DFT results

* monoclinic AgS (C2/m): r2SCAN+rVV10 calculated VBM–CBM gap 0.00 eV
* orthorhombic GaScTe₃ (Cmc2₁): HSE06+D3 calculated VBM–CBM gap 0.81 eV
* tetragonal ordered BeSe₀.₇₅S₀.₂₅ (P4̄m2): r2SCAN+rVV10 calculated VBM–CBM gap 2.96 eV
* monoclinic GaTe (C2/m): HSE06 hybrid DFT calculated VBM–CBM gap 1.68 eV [measured: band gap 1.8 eV (monoclinic, direct)]
* orthorhombic Zn₂CdO₃ (Cmc2₁): HSE06 hybrid DFT calculated VBM–CBM gap 1.86 eV
* orthorhombic Zn₂Na₂Si₂O₇ (Ama2): r2SCAN meta-GGA calculated VBM–CBM gap 4.06 eV
* orthorhombic GaZnNa (Imm2): r2SCAN meta-GGA calculated VBM–CBM gap 0.00 eV
* α-NaFeO2-type HfSrN₂: HSEsol calculated VBM–CBM gap 1.06 eV
* tetragonal Ba₅Sb₃O (I4/mcm): r2SCAN meta-GGA calculated VBM–CBM gap 0.41 eV
* cubic PtGeTe (P2₁3): G0W0 with spin-orbit coupling calculated VBM–CBM gap 0.65 eV
* LaTiN2 (Pmmn): r2SCAN meta-GGA calculated VBM–CBM gap 0.00 eV
* orthorhombic Pd₃Ca₂ (Immm): r2SCAN meta-GGA calculated VBM–CBM gap 0.00 eV
* rhombohedral ErSiO (R3̄m): HSE06 hybrid DFT (remark: 4f levels left out) calculated VBM–CBM gap 1.21 eV
* Sc4Ru3Ga (R-3m): r2SCAN meta-GGA calculated VBM–CBM gap 0.00 eV
* rhombohedral AlCdSbTe (R3m): an optimally tuned hybrid with spin-orbit coupling calculated VBM–CBM gap 1.63 eV
* tetragonal SnGa₄Sb₂Se (I4̄2m): G0W0 with spin-orbit coupling calculated VBM–CBM gap 0.38 eV
* Ti3GeO8 (Amm2): DD-r2SCANH with spin-orbit coupling calculated VBM–CBM gap 3.53 eV
* Cu2In2Se3S (C2): HSE06 hybrid DFT calculated VBM–CBM gap 0.91 eV [measured: CuInSe1.5S0.5 (alloy, I-42d): band gap 1.1 eV (film, 295 K, optical transmission)]
* ullmannite-type PdSbS (P2₁3): DFT (PBEsol) calculated VBM–CBM gap 0.00 eV
* monoclinic TiCuAgTe₃ (C2/m): r2SCAN+rVV10 calculated VBM–CBM gap 0.14 eV
* P2-NaCoO2 (P63/mmc): r2SCAN+rVV10 calculated VBM–CBM gap 1.72 eV
* tetragonal ordered ZnSe₀.₇₅S₀.₂₅ (I4̄2m): HSE06 hybrid DFT calculated VBM–CBM gap 2.68 eV
* tetragonal TiOF₂ (P4/mmm): TASK calculated VBM–CBM gap 3.12 eV [measured: TiOF2 (cubic, Pm-3m): band gap 2.97 eV (powder, UV-Vis diffuse reflectance)]
* ZrGeTe3 (Pnma): HSE06 hybrid DFT calculated VBM–CBM gap 0.45 eV
* sodalite-type Al₆Ca₄O₁₂S (I4̄3m): HSE06 hybrid DFT calculated VBM–CBM gap 4.95 eV
* orthorhombic InY₃Se₆ (Cmc2₁): DD-r2SCANH with spin-orbit coupling calculated VBM–CBM gap 2.57 eV
* MgHgTe2 (R3m): r2SCANh calculated VBM–CBM gap 1.07 eV
* mullite-type Al₂Ga₂Bi₂O₉: HSE06 hybrid DFT calculated VBM–CBM gap 4.16 eV
* trigonal TiNa₂F₆ (P321): HSE06 hybrid DFT calculated VBM–CBM gap 7.30 eV
* sulvanite-type Cu3TaS4 (P-43m): an optimally tuned hybrid with spin-orbit coupling calculated VBM–CBM gap 3.23 eV [measured: band gap 2.83 eV (powder, optical spectroscopy)]
* tetragonal ordered Ba₀.₈Ca₀.₂TiO₃ (P4/mmm): HSE06 hybrid DFT calculated VBM–CBM gap 3.20 eV
* tetragonal PdY₂BaO₅ (P4/mbm): an optimally tuned hybrid with spin-orbit coupling calculated VBM–CBM gap 4.39 eV